* Rh3MoMg2 (P4/mmm, no. 123): r2SCAN Drude plasma energy ħΩ_p 5.85 eV, RMS Fermi velocity 5.38 ×10⁵ m/s, product of electrical resistivity ρ and carrier mean free path λ 8.26 ×10⁻¹⁶ Ω m², minimum plasma energy ħω_p 5.40 eV, maximum plasma energy ħω_p 6.06 eV, resistivity × MFP along the best axis 7.74 ×10⁻¹⁶ Ω m²
* Au3PtBa2Ge4 (P-4m2, no. 115): r2SCAN C_abs/V of a small sphere in water (400–700 nm) 22 μm²/μm³, C_abs/V of a small sphere in water (700–1350 nm) 6.7 μm²/μm³
* PdMgEu (Pnma, no. 62): r2SCAN μ_0M_s 1.18 T, degree of spin polarisation at the Fermi energy 42 %
* GaBa3Se4Cl (Pnma, no. 62): r2SCAN+rVV10 volume per atom 30.4 Å^3/atom [experimental value: volume 30.33 Å³/atom (153 K, diffraction)]